DFT results

formula; symmetry; case; functional; total magnetic moment per atom [μ_B/atom]; experimental value
half-Heusler NiMnSb; F-43m, No. 216; +1.5% biaxial strain in the (001) plane; r2SCAN; 1.35; unstrained NiMnSb (half-Heusler, MgAgAs-type C1b, F-43m): saturation moment per atom 1.317 μB (single crystal, 2 K, SQUID-VSM magnetometry)
HfCuF6; P-3, No. 147; -; optB88-vdW; 0.12; -
Ca2RuO4; Cmce; at 16 GPa; MS-PBEl; 0.25; -
L12 Fe3Pt; Pm-3m, No. 221; +4.5% uniaxial strain along [110], other dimensions held; PBEsol; 2.16; unstrained Fe3Pt (Cu3Au type, Pm-3m): saturation moment per atom 2.24 μB (0 K, ordered state)